Compound, Space group, System, measured, Method, Remark, Calculated minimum vertical band gap [eV]
Si2GeSn, Pmm2, -, -, r2SCAN meta-GGA, -, 0.541
A-type Y2O3, P-3m1, -, Y2O3 (Ia-3): band gap = 5.6 eV (approximate value), r2SCANh, -, 6.135
Zr3TiO6Te2, Pm, -0.8% biaxial strain in the (010) plane, -, r2SCAN meta-GGA, -, 0.423
RbAsF6, R-3, -, -, PBE0@PBE, -, 8.999
diamond (C), -, +3.6% biaxial strain in the (001) plane, "unstrained C (diamond, Fd-3m): smallest direct gap = 7.2 eV (298 K)", GW (G₀W₀@PBE), -, 6.411
GaP, F-43m, on the lattice of GaAs, unstrained GaP (F-43m): smallest direct gap = 2.78 eV (E0 end point of the alloy series), B3LYP, -, 1.929
BaSrTi2O6, Fm-3m, "+1.5% biaxial strain in the (111) plane, other dimensions held", "BaSrTi2O6 (alloy, Pm-3m): smallest direct gap = 3.96 eV (film, optical transmittance)", DFT (PBEsol), -, 1.702
GeSi3O8, P2/m, -, -, HSE03, -, 5.654
YAH (YAlO3), -, -, -, rSCAN, -, 4.617
cubic SrHfO3, -, at 6 GPa, "SrHfO3 (Pnma): band gap = 6.1 eV (film, spectroscopic ellipsometry)", PBE0@PBE, -, 6.570
SnPtS4, P3m1, -, -, HSE06@PBE, "doubtful: the k-points may have missed a band edge, or a crossing of bands", 2.110
wurtzite AlAs, P63mc, -, "AlAs (zincblende, F-43m): smallest direct gap = 3.14 eV (300 K, transmission)", PBEsol0, -, 3.135
CsLiH4SO5, Cm, -3% biaxial strain in the (001) plane, -, DFT-LDA, -, 4.862
mixed-valence perovskite CsAuCl3, -, -, -, PBE0@PBE, -, 1.999
PbTiCl3I3, -, atomically thin sheet, -, DFT (PBEsol), -, 1.314
zinc-blende SiC, -, -2% biaxial strain in the (001) plane, "unstrained SiC (3C, F-43m): smallest direct gap = 6.0 eV (298 K)", HSE06@PBE, -, 5.758
Ga6TeS2Se3, P321, "-3.6% biaxial strain in the (0001) plane, other dimensions held", -, PBE+D3(BJ), -, 1.524
Cd3SSeTe, Imm2, -, -, r2SCAN+D4, -, 0.976
willemite-II Si3N4, I-43d, "+3% biaxial strain in the (111) plane, other dimensions held", unstrained Si3N4 (Fd-3m): band gap = 5.05 eV, GFN1-xTB (tight binding), -, 4.564
InAlP2, P3m1, -, "Al0.5In0.5P (alloy, F-43m): smallest direct gap = 2.61 eV (film, 6e+17 carriers per cm³, p-type cladding layer in laser structure, photoreflectance)", GW (G₀W₀@PBE), -, 2.356
MgHgSe2, R3m, -, -, RPBE, -, 0.412
InAlN2, P3m1, -, "Al0.5In0.5N (alloy, wurtzite, P63mc): optical gap = 2.56 eV (film, sputtered on sapphire, degenerate n-type 10^20-10^21 cm-3, Burstein-Moss shifted)", GW (G₀W₀@PBE), -, 1.379
Y3InN4, Pm-3m, on the lattice of Sc3InN4, -, DFT-LDA, -, 0.403
beta-GaN, -, at 2 GPa, "GaN (zincblende, F-43m) at ambient pressure: band gap = 3.3 eV (extrapolated to 0 K)", HSE06@PBE, -, 3.110